Computed values

Compound & Space group & Case & measured & Functional & Remark & Result \\
\hline
InCsCl3 & Fm-3m, #225 & - & - & r²SCAN & - & formation enthalpy -1.73 eV per atom \\
Lu2Fe2Ga11 & P4/mmm & - & - & r²SCAN & - & net magnetization 0.00 Bohr magnetons per atom \\
CePtSn & P-62m & - & CePtSn (Pnma): ordered moment = 0.84 μB (single crystal, for Ce, 2 K, neutron diffraction) & r²SCAN & the magnetic order is undecided & largest atomic magnetic moment 0.99 μB; μ0M 0.18 T; unsigned degree of spin polarisation at EF 33 %; energy change from FM to the most stable non-FM ordering 1 meV per magnetic atom \\
NiY2BaO5 & Immm, #71 & - & - & r²SCAN & - & net magnetization 0.00 Bohr magnetons per atom \\
palladium diselenide & C2/c, #15 & - & - & r²SCAN+rVV10 & - & net magnetization 0.00 Bohr magnetons per atom \\
GaFeCl6 & P2/c, #13 & - & - & r²SCAN+U & - & mean atomic volume 30.5 Å^3/atom \\
O3-lithium chromium oxide & - & - & - & GGA-PBE & - & mass density 4.29 g/cm³; energy above the convex hull of competing phases -70 meV/atom; cohesive energy per atom 5.07 eV per atom \\
Li5Mg4SiAs3 & P-43m & - & - & r²SCAN & - & formation enthalpy -0.66 eV per atom \\
Li3Ga2H12B & P1, #1 & - & - & r²SCAN & - & net magnetization 0.00 Bohr magnetons per atom \\
K3MgH5 & I4/mcm & - & - & a fit to the RPA's screening (on r²SCAN's bands) & - & screening wavenumber 1.16 Å⁻¹ \\
In2IrMg & P42/mnm, #136 & - & - & r²SCAN & - & net magnetization 0.00 Bohr magnetons per atom \\
infinite-layer FeSrO2 & P4/mmm, #123 & - & - & r²SCAN+U & - & mass density 5.25 g/cm³; energy above the convex hull of competing phases 26 meV/atom \\
SnCu2Br6 & C2/m, #12 & - & - & r²SCAN+rVV10 & - & computed bandgap energy 0.39 eV \\
VBa2Si2O7Te & Pba2, #32 & - & - & r²SCAN+U & - & largest atomic magnetic moment 1.10 μB; μ0M 0.00 T; energy change from FM to the most stable non-FM ordering -2 meV per magnetic atom \\
V3Li2O7 & R3, #146 & - & - & r²SCAN+U & - & mean atomic volume 10.1 Å^3/atom \\
AgGaTe2 & P-4m2 & - & AgGaTe2 (chalcopyrite, I-42d): band gap = 1.32 eV (298 K, direct), band gap = 1.32 eV (300 K) & QSGW with the vertex & - & QP energy gap at the vertex-corrected QSGW level 0.81 eV; minimum direct band gap from QSGW with vertex corrections 0.81 eV \\
rocksalt yttrium monotelluride & - & - & - & r²SCAN & - & formation enthalpy -1.52 eV per atom \\
Lu2ZrO3F4 & Aem2 & - & - & HSE06 & - & computed smallest direct gap 6.00 eV \\
RbAlSe2O8 & P-3m1, #164 & - & - & DD-r²SCANH with spin-orbit coupling & - & computed bandgap energy 7.98 eV \\
osmium trioxide & Pm-3m, #221 & - & - & r²SCAN & - & bulk modulus K 257 GPa \\
Cs2RaSrI6 & P21/c & - & - & r²SCAN+rVV10 & - & mass density 4.34 g/cm³; energy above the convex hull of competing phases 44 meV/atom; cohesive energy per atom 3.28 eV per atom \\
NbMnBO5 & C2/c, #15 & - & - & r²SCAN+U & - & mass density 4.68 g/cm³ \\
ZnAgF5 & P-1, #2 & - & - & r²SCAN & - & net magnetization 0.00 Bohr magnetons per atom \\
AlAgCl5 & C2/m, #12 & - & - & r²SCAN+rVV10 & - & mass density 2.78 g/cm³; energy above the convex hull of competing phases 49 meV/atom; cohesive energy per atom 3.18 eV per atom \\
Fe3Mn3GeP2 & P-62m, #189 & - & - & GGA-PBE & - & net magnetization 0.33 Bohr magnetons per atom \\
V2Ca3Li4N6 & C2/m, #12 & gap: HSE06, wavelength: 589, thickness: 500 & - & r²SCAN+rVV10 with independent particles and HSE06's gap, at 589 nm & - & real refractive index (589 nm) 2.72; birefringence value (Δn) at λ = 589 nm 0.419 \\
Na3Fe4O8 & P-4 & - & - & r²SCAN+U & - & net magnetization 0.07 Bohr magnetons per atom \\
sodium ferrite & I-42d, #122 & - & NaFeO2 (phase not stated): formation enthalpy = -706.1 kJ/mol (298.15 K) & GGA-PBE & - & formation enthalpy -1.51 eV per atom \\
RbNiSe2H & P21/m, #11 & gap: HSE06, wavelength: 510, thickness: 500 & - & an independent-particle absorption spectrum (r²SCAN+rVV10, shifted to HSE06's gap) & - & computed energy of the absorption threshold above the fundamental gap 0.17 eV; real refractive index (510 nm) 2.67; birefringence value (Δn) at λ = 510 nm 0.788 \\
Be2Y3LaO8 & P-1, #2 & - & - & r²SCAN & - & computed smallest direct gap 4.84 eV \\
Fe2Mn10Nb3B4 & Immm, #71 & - & - & r²SCAN & - & mean atomic volume 12.8 Å^3/atom \\
Ag2PbCu2Pd2O8 & Fmmm & - & - & r²SCAN & - & mass density 6.69 g/cm³; cohesive energy per atom 3.76 eV per atom; N(EF) 0.318 per eV per atom \\